PET-OMat-S (machine-learned potential) predicts that monoclinic hafnium tantalum carbide (HfTa3C4) (C2/m) (-2% biaxial strain in the (100) plane) has an energy relative to the unstrained cell of 15.68 meV/atom and a mean in-plane stress, positive in tension of -11.34 GPa.
DFT (PBE) predicts that hexagonal BaSrPt10 intermetallic (P6/mmm) (-2% biaxial strain in the (0001) plane) has a lattice constant a of 5.427 Å, a lattice constant c of 8.902 Å, a density of 15.91 g/cm³, a mean distance to the nearest neighbour of 2.786 Å, a shortest distance from Ba to its first shell of neighbours of 3.133 Å and a longest distance from Ba to its first shell of neighbours of 3.516 Å.
MACE-MPA-0 (machine-learned potential) predicts that tetragonal hafnium zirconium titanium oxide (HfZr2TiO8) (I-42m) (-1% biaxial strain in the (110) plane) has an energy relative to the unstrained cell of 0.459 meV/atom and a mean in-plane stress, positive in tension of -0.739 GPa.
vdW-DF2 gives monoclinic hafnium oxide (HfO2) (C2/m) (+0.8% biaxial strain in the (100) plane) a mean electron effective mass of 2.03 electron masses.
DFT (PBEsol) predicts that trigonal Cd4SSe2Te (P3m1) has a lattice constant a of 4.325 Å, a lattice constant c of 14.16 Å, a density of 5.556 g/cm³ and a mean distance to the nearest neighbour of 2.615 Å.
PBEsol+D3(BJ)-ATM gives trigonal PtSSe3Ti (P3m1) a formation energy of -0.81 eV per atom.
optB88-vdW gives LiAlS2 (R3m) (on the lattice of LiGaS2) a mean electron effective mass of 0.26 electron masses.
DFT-LDA predicts that trigonal AsAuClSb (P3m1) (at 6 GPa) has a density of states within about 0.4 eV of the Fermi level of 0.407 states/eV per atom.
HSE06 hybrid DFT gives trigonal MoS2Se2W (P3m1) a calculated band gap of 1.14 eV. Experiment gives MoS2Se2W (alloy, P63/mmc) an optical gap of 1.74 eV (nanostructure, UV-Vis absorbance).
PET-OMAD-S (machine-learned potential) gives rhombohedral C3SiTa2Zr2 (R3m) an elastic constant C44 of 81.31 GPa, a Poisson's ratio (Hill average) of 0.303, a longitudinal speed of sound in a polycrystal of 5.797 km/s, a transverse speed of sound in a polycrystal of 3.084 km/s and an elastic Debye temperature of 433.3 K.
MACE-MPA-0 (machine-learned potential) gives fcc H3La (-0.5% uniaxial strain along [110]) a lowest optical phonon at the zone centre (negative if imaginary) of 380.2 cm⁻¹.
DFT (PBE) predicts that Rb2La2Sb2O (Imm2) has a calculated band gap of 0.00 eV.
DFT (PBEsol) gives trigonal niobium carbide (Nb2C) (P-3m1) (+1% biaxial strain in the (0001) plane) a calculated band gap of 0.00 eV. In the lab, unstrained NbC0.5 (alloy, orthorhombic) shows a band gap of 0 eV (a metal, no gap).
DFT-LDA gives monoclinic titanium niobium vanadium oxide (Ti2NbVO8) (C2/m) (at 1.5 GPa) a net magnetic moment of 0.16 μB per atom.
SevenNet-l3i5 (machine-learned potential) predicts that orthorhombic Ge4Si (Imma) (-3% biaxial strain in the (010) plane) has an energy relative to the unstrained cell of 16.41 meV/atom and a mean in-plane stress, positive in tension of -3.852 GPa.
r2SCAN meta-GGA predicts that AgLiTa2S6 (Cmmm) (at 6 GPa) has a lattice constant a of 8.948 Å, a lattice constant b of 8.965 Å, a lattice constant c of 4.699 Å, a density of 5.894 g/cm³, a mean distance to the nearest neighbour of 2.444 Å and a shortest distance from Ta to its first shell of neighbours of 2.350 Å.
DFT (PBE) gives antiperovskite CNi3Zn (+3% biaxial strain in the (001) plane, other dimensions held) a density of states within about 0.2 eV of the Fermi level of 0.853 states/eV per atom and an energy relative to the unstrained cell of 23.68 meV/atom.
PET-OMat-S (machine-learned potential) gives TlNaNiF4 (I4mm) a volume of 16.0 Å³ per atom.
DFT-LDA gives a 2D sheet of MoSe3TaTe (remark: doubtful) a work function of 5.66 eV.
DFT (PBEsol) predicts that orthorhombic calcium sulfide (CaS3) (Pmm2) (at 2 GPa) (remark: doubtful: the k-mesh, or the interpolation on it, may be too coarse) has a lattice constant a of 4.163 Å, a lattice constant b of 5.072 Å, a lattice constant c of 3.799 Å, a density of 2.821 g/cm³, a mean distance to the nearest neighbour of 2.451 Å and a shortest distance from Ca to its first shell of neighbours of 2.783 Å.
DFT (PBE) predicts that tetragonal manganese oxide (MnO2) (P42nm) (-2% biaxial strain in the (001) plane) has a strain normal to the (001) plane of 1.586 %.
r2SCAN meta-GGA gives tetragonal strontium calcium titanium oxide (SrCaTi2O6) (I-42m) a lowest optical phonon at the zone centre (negative if imaginary) of -91.63 cm⁻¹, a mean electronic relative permittivity of 5.652, a long-wavelength refractive index (mean over directions) of 2.377 and a birefringence (extraordinary less ordinary index) of 0.012.
r2SCAN meta-GGA gives orthorhombic MnFe2 intermetallic (Fmmm) (-4.5% biaxial strain in the (001) plane, other dimensions held) a density of states within about 0.2 eV of the Fermi level of 0.837 states/eV per atom, a mean Fermi velocity of 3.691 10⁵ m/s, a spin polarisation near the Fermi level of 49.14 % and a largest spin moment on one atom of 2.229 μB.
LDA+SOC predicts that simple cubic Bi (Pm-3m) (at 3 GPa) has a density of states within about 0.2 eV of the Fermi level of 0.567 states/eV per atom and a mean Fermi velocity of 12.85 10⁵ m/s.